First-principles data

Au4In5Sn3 (space group Cm, No. 8) / r2SCAN / density of states within about 0.4 eV of the Fermi level 0.325 states/eV per atom
Cu2Zn3HgB2Se8 (space group C2) / HSE06 (remark: doubtful: it includes the strain energy of another functional's geometry) / energy of mixing from CuHg2BSe4 and CuZn2BSe4 in the I-4 structure -1.482 meV/atom
Au5Sn (space group R32) / PBEsol / lattice constant a 5.061 Å / lattice constant c 14.49 Å [lab value: a = 5.092, c = 14.333 Å (diffraction)]
In2Au4BiSb (space group Amm2, No. 38) / rMS-RPBEl / density of states within about 0.4 eV of the Fermi level 0.382 states/eV per atom
scandium antimonide(11-20) surface (space group P63/mmc, No. 194), film 10.2 angstroms in thickness / WC (remark: doubtful) / density of states within about 0.2 eV of the Fermi level 0.378 states/eV per atom
SnSi3 (space group P3m1, No. 156), point defect Sb_Si (site 3 of 9), 1 out of 27 / TM / density of states within about 0.4 eV of the Fermi level 0.186 states/eV per atom
SrMg2Zn2In2 (space group R-3m) / PBEsol / energy of formation -0.22 eV per atom
Rb2Sb2Al2O7(10-10) surface (space group P-3m1, No. 164), film 14.8 angstroms in thickness / PBEsol / electron affinity 3.98 eV
Mg3Ag12Al (space group P4/mmm), neutral Al interstitial, 32-atom cell, from the pure elements / HSE06 (remark: doubtful: it includes the strain energy of another functional's geometry) / defect formation energy 2.57 eV
strontium phosphide(10-10) surface (space group P-3m1, No. 164), film 17.6 angstroms in thickness / PBEsol / work function 3.52 eV
YScSe2 (space group R3m) / HSE06 / calculated band gap 0.00 eV
Mg2Nb2O7(010) surface (space group C2/m, No. 12), film 4.4 angstroms in thickness / PBEsol / calculated smallest direct gap 3.738 eV
L21 ErAu2In / PBEsol / lattice constant a 6.887 Å [lab value: a = 6.864 Å (diffraction)]
InGa4AlP6 (space group C2) / HISS / calculated widest gap near the Fermi level 2.533 eV / calculated gap between filled and empty levels 2.533 eV
YNiIn (space group P31m, No. 157), point defect Sc_Y, 1 out of 9 / r2SCAN / lattice constant a 7.423 Å / lattice constant c 3.725 Å / mean distance from the doped site to its 11 nearest neighbours 3.026 Å / change in volume per atom -1.301 %
Ni2Cu4Al9 (space group P-3m1, No. 164) / vdW-DF2 / density of states within about 0.4 eV of the Fermi level 0.270 states/eV per atom
calcium molybdate (space group I41/amd, No. 141), vanadium at the molybdenum position, 1 out of 6 / LDA+U / net spin moment of the cell 1 μB / largest spin moment on one atom 0.232 μB
Zr3GeO8 (space group I-42m), Cu substituting for Ge, 1 in 4 / HSE06 / lattice constant a 5.004 Å / lattice constant c 10.46 Å / mean distance from the doped site to its 4 nearest neighbours 1.838 Å / change in volume per atom 0.233 %
FePtCu2 (space group P4mm), (110) surface, 5.7 Å film / HSE06 / density of states within about 0.2 eV of the Fermi level 0.344 states/eV per atom / spin polarisation near the Fermi level -20.56 % / largest spin moment on one atom 3.526 μB
Pt2Si3 (space group P63/mmc, No. 194), point defect Au_Pt, 1 out of 16 / HSEsol / density of states within about 0.4 eV of the Fermi level 0.228 states/eV per atom
KRbSn2S3 (space group R-3m, No. 166) / SCAN (remark: doubtful) / hole mass (harmonic mean over directions) 0.329 m_e
YAgAl4Ge2(11-20) surface (space group R-3m, No. 166), film 4.2 angstroms in thickness / HSE06 / work function 4.21 eV
Ca2CuSb (space group I4/mmm) / HSE12s (remark: doubtful: the gap is so narrow that the bands may be crossed or inverted) / calculated band gap 0.07 eV
Pb3SnS4 (space group Amm2, No. 38), neutral point defect S_Pb (site 1 of 2), relative to the pure elements, supercell of 24 atoms / rev-vdW-DF2 / defect formation energy 2.49 eV
Sc4Rh5In(110) surface (space group P4/mmm, No. 123), film 4.5 angstroms in thickness / r2SCAN / calculated band gap 0.00 eV
RhAg2F8 (space group C2/m), (100) surface, 9.6 Å film / r2SCAN-L / density of states within about 0.2 eV of the Fermi level 0.623 states/eV per atom / spin polarisation near the Fermi level -57.83 % / largest spin moment on one atom 1.005 μB
InGa5As4Sb2 (space group Pmm2, No. 25) / r2SCAN / lattice constant a 4.169 Å / lattice constant b 4.170 Å / lattice constant c 17.70 Å
ilmenite-type calcium stannate, point defect Bi_Ca, 1 out of 8 / HSE06 / calculated widest gap near the Fermi level 3.826 eV / calculated gap between filled and empty levels 0.000 eV [lab value: undoped CaSnO3 (R-3): band gap 4.4 eV (powder, optical absorption)]
Sc3RhGa3Si2(10-10) surface (space group P-62m, No. 189), film 5.7 angstroms in thickness / r2SCAN / work function 3.67 eV
BNbO4(110) surface (space group F-43m, No. 216), film 8.1 angstroms in thickness / HSE06 / electron affinity 4.99 eV
MgZrPd2 (space group P4/mmm, No. 123) / r2SCAN-L / density of states within about 0.4 eV of the Fermi level 0.751 states/eV per atom
Ti2PdN (space group R-3m, No. 166) / PBEsol / bulk modulus 203 GPa